Computed values

* orthorhombic CoAg$_3$ (No. 25), +1.5% uniaxial strain along [100]: PBEsol largest Co–ligand distance in the first coordination shell 2.798 Å, average transverse strain -0.509 %
* GaBN2 (P3m1): PBEsol (remark: without LO-TO splitting) highest-frequency Γ mode without LO–TO splitting 1050 cm^-1
* α-CsCl (Pm-3m): LAK volume per atom 35.4 Å³/atom; vs experimental value: volume 35.04 Å³/atom (diffraction)
* rhombohedral Sc$_5$Al$_2$N$_7$ (No. 166), -1% uniaxial strain along [0001]: PBE (remark: doubtful: the gap is so narrow that the bands may be inverted) hole effective mass m$_h$* harmonically averaged over directions 0.416 m0